First-principles data

| Formula | Symmetry | Case | Functional | Remark | Result | measured |
|---|---|---|---|---|---|---|
| K2SnCl6 | P-3m1 | - | SOGGA | - | average volume per atom 28.1 Å³ per atom | K2SnCl6 (P4/mnc): volume 27.61 Å³/atom (diffraction) |
| Ba2CuNiO4 | C2/m | -3% biaxial strain in the (001) plane | TASK | - | highest spin magnetic moment among all atomic sites 0.517 Bohr magnetons | - |
| TlHBr | Immm | - | PBEsol | - | static relative permittivity 12.1 | - |
| MgZnS₂ | I4̄2d | under uniaxial strain of +1% in the [110] direction | PET-OMat-S (machine-learned potential) | - | lowest optical-branch frequency at the BZ center (negative for an imaginary mode) 98.12 cm⁻¹ | - |
| Zn₂SnGeAs₄ | I4̄ | - | r2SCAN | - | lowest optical-branch frequency at the BZ center (negative for an imaginary mode) 69.86 cm⁻¹ | - |
| CuZnSn₂Sb₄ | I4̄ | pressure: 4.5 GPa | r2SCAN | - | a-axis lattice constant 6.066 Å; unit-cell parameter c 12.30 Å; ρ 6.262 g/cm^3; ⟨d_NN⟩ 2.555 Å; Cu-site bond length averaged over the 4 nearest neighbours 2.464 Å | - |
| RbLiTeBr₆ | P312 | constrained to the RbLiTeCl₆ lattice | PBEsol | - | calculated E_gap 2.42 eV | - |
| Ba₃Se₂Te | P3̄m1 | - | SOGGA | without LO-TO splitting | highest phonon wavenumber at q = 0 (without LO–TO splitting) 148 cm⁻¹ | - |
| Ti₂Pt₃Ga | P4/mmm | - | HSE06 | - | bulk modulus 195 GPa | - |
| KTlSi | P6̄m2 | - | r²SCAN+D4 | - | formation energy from the elements 0.07 eV/atom | - |
| CaZnGe | P63mc | at 0.5 GPa | SevenNet-l3i5 (machine-learned potential) | doubtful: it relaxed to a cell whose proportions differ from the given one's by over 8%; without LO-TO splitting | highest phonon wavenumber at q = 0 (without LO–TO splitting) 229 cm⁻¹ | - |
| potassium gallium disulfide (KGaS₂) | I4/mcm | - | PBEsol | - | calculated minimum direct band gap 3.010 eV | - |
| Ta₄CoCuAl₄ | Amm2 | - | PET-OMat-S (machine-learned potential) | - | average volume per atom 15.4 Å³ per atom | - |
| HfRuFeAl | F4̄3m | - | optB86b-vdW | - | net spin moment 0.18 μ_B/atom | - |
| Ti2Mo | I4/mmm | - | WC | - | electronic density of states near the Fermi level (within about 0.2 eV) 1.658 states/eV per atom; avg. Fermi velocity v_F 2.579 10⁵ m/s | - |
| AgAuSn₂ | P4/mmm | constrained to the AgInSn₂ lattice | r2SCAN | - | electronic density of states near the Fermi level (within about 0.2 eV) 0.430 states/eV per atom | - |
| La2Al2Te | R-3m | - | PBEsol | - | lowest optical-branch frequency at the BZ center (negative for an imaginary mode) 101.1 cm⁻¹; 300 K lattice-scattering resistivity in the basal plane 45.23 μΩ·cm; phonon-limited electrical resistivity ρ_c at 300 K 56.78 μΩ·cm; electron-phonon interaction constant lambda 0.262; electronic mean free path at T = 300 K 7.461 nm | - |
| Ta₂AgCl₁₂ | P1̄ | - | r²SCAN+D3(BJ)-ATM | - | calculated E_gap 0.00 eV | - |
| LaCo₂Si₂ | Fmmm | - | MS-PBEl | - | electronic density of states near the Fermi level (within about 0.4 eV) 0.617 states/eV per atom | - |
| shcherbinaite (vanadia) | - | biaxial ε_∥ = -1.5%, (100) plane | r2SCAN | - | lowest optical-branch frequency at the BZ center (negative for an imaginary mode) 62.07 cm⁻¹; average ε_∞ 5.106; n_∞ (orientational average) 2.260 | unstrained V2O5 (Pmmn): electronic permittivity 4, refractive index 2.42 |
| Mg2NiN2 | C2/m | +3% biaxial strain in the (001) plane | HSE06 | doubtful | calculated E_gap 0.96 eV | - |
| Cd₂GaPN₄ | Pmn2₁ | - | LDA | doubtful: it includes the strain energy of another functional's geometry | formation energy from the elements -0.46 eV/atom | - |
| NbTaS3Se | P3m1 | - | r2SCAN | - | electronic density of states near the Fermi level (within about 0.2 eV) 0.574 states/eV per atom | - |
| Pb₂CGe | R3m | - | PBEsol | - | average volume per atom 24.7 Å³ per atom | - |